In6P2AsSb3 in P3m1
functional: SevenNet-l3i5 (machine-learned potential)
heat of formation: -0.13 eV per atom

CdSiN2 in I-42d, -1.2% biaxial strain in the (001) plane
functional: SOGGA
calculated E_gap: 1.82 eV

Mg2NiN2 in Fmmm
functional: GGA-PBEsol
remark: doubtful: it relaxed to a cell whose proportions differ from the given one's by over 8%
volume per atom: 11.1 A^3/atom

Pb2Ge3 in R-3m
functional: HSE
calculated E_gap: 0.00 eV

AuInSe2 in R-3m
functional: HSE
calculated E_gap: 0.79 eV

CsRbMg2Sb2 in P4mm
functional: r²SCAN
remark: without LO-TO splitting
highest optical phonon frequency at Γ: 259 1/cm

Zr2RuRh in Fm-3m
functional: PET-OMAD-S (machine-learned potential)
Hill-averaged shear modulus G_H: 45.36 GPa
Young's modulus (Voigt–Reuss–Hill average): 125.3 GPa
C11: 223.1 GPa
C12: 151.4 GPa
C44: 53.10 GPa
polycrystalline Poisson's ratio ν (Hill average): 0.381

LaScNi2Sn2 in P-3m1
functional: r²SCAN
remark: without LO-TO splitting
highest optical phonon frequency at Γ: 228 1/cm

L12 FePt3 in Pm-3m, -1.6% biaxial strain in the (001) plane
functional: MEAM (force field)
remark: not the ground state; without LO-TO splitting
highest optical phonon frequency at Γ: 222 1/cm

Se2S in C2, +1% biaxial strain in the (010) plane
functional: HSE06+D3
longest Se bond length in the first coordination shell: 2.352 Å

HfSnSe2Te2 in P-3m1
functional: rev-vdW-DF2
volume per atom: 28.9 A^3/atom

HfTiZrSn in P4mm
functional: LDA
remark: doubtful: it includes the strain energy of another functional's geometry
heat of formation: -0.24 eV per atom

CoPt in Pmma
functional: WC
remark: not the ground state
total magnetic moment per atom: 0.00 Bohr magnetons per atom
experiment: CoPt (P4/mmm): saturation moment per atom = 1.2 μB (magnetization)

NaDyS2 in R-3m, +2% biaxial strain in the (11-20) plane
functional: GGA-PBEsol
remark: without LO-TO splitting
highest optical phonon frequency at Γ: 259 1/cm

In3Al4P4As3 in R3m
functional: GGA-PBEsol
heat of formation: -0.35 eV per atom

rhombohedral Bi2Te3, +3% uniaxial strain along [11-20]
functional: rVV10
strain energy: 4.225 meV atom⁻¹
uniaxial stress (tension positive): 1.242 GPa

Zr2RuN3 in P-3m1, on the lattice of Zr2NbN3
functional: rev-vdW-DF2
calculated E_gap: 0.00 eV

Mg4TeSe3 in Pm-3m
functional: GGA-PBEsol
volume per atom: 21.7 A^3/atom

TiV5 in P-3m1
functional: GGA-PBEsol
average DOS within approximately ±0.2 eV of the Fermi level: 1.734 states/eV per atom
Hill-averaged shear modulus G_H: 22.83 GPa
Young's modulus (Voigt–Reuss–Hill average): 65.67 GPa
C11: 206.0 GPa
C12: 176.3 GPa
C13: 151.9 GPa

BeCd3Se2Te2 in Pmm2
functional: HSE12s
calculated min. direct gap: 1.564 eV

L10 AuCu in P4/mmm, -1.6% uniaxial strain along [001]
functional: PET-OMat-S (machine-learned potential)
remark: without LO-TO splitting
highest optical phonon frequency at Γ: 188 1/cm

cubic CdTe, +1.6% uniaxial strain along [110]
functional: MS2
strain energy: 1.026 meV atom⁻¹
uniaxial stress (tension positive): 0.606 GPa

NaIBr6 in R-3
functional: vdW-DF-C09
remark: without LO-TO splitting
highest optical phonon frequency at Γ: 205 1/cm

Sr2HgO3 in R-3m
functional: r²SCAN
remark: without LO-TO splitting
highest optical phonon frequency at Γ: 669 1/cm

ZrTaGaC in P-3m1
functional: GGA-PBEsol
lowest Γ-point phonon frequency excluding acoustic modes (imaginary reported as negative): 66.68 1/cm

Rb2Te5 in C2/m
functional: GGA-PBEsol
remark: doubtful: the gap is so narrow that the bands may be crossed or inverted
calculated E_gap: 0.04 eV

RaPbSe2 in R-3m
functional: SOGGA
bulk modulus B: 46 GPa

Ta4ZrRh in P4/mmm
functional: GGA-PBEsol
remark: without LO-TO splitting
highest optical phonon frequency at Γ: 200 1/cm

YAgAl in P-62m
functional: rev-vdW-DF2
volume per atom: 21.0 A^3/atom

AlScInN3 in P2/m
functional: r²SCAN
heat of formation: -1.03 eV per atom

Nb4SnC2P in P-6m2, on the lattice of Nb4GaC2P
functional: TM
average DOS within approximately ±0.2 eV of the Fermi level: 0.395 states/eV per atom

GaS in C2/m
functional: HSE06+D3(BJ)
remark: without LO-TO splitting
highest optical phonon frequency at Γ: 387 1/cm
experiment: GaS (β, P63/mmc): highest zone-centre phonon = 360.6 cm⁻¹ (single crystal, 298 K, A1g, highest Raman-active mode, Raman scattering)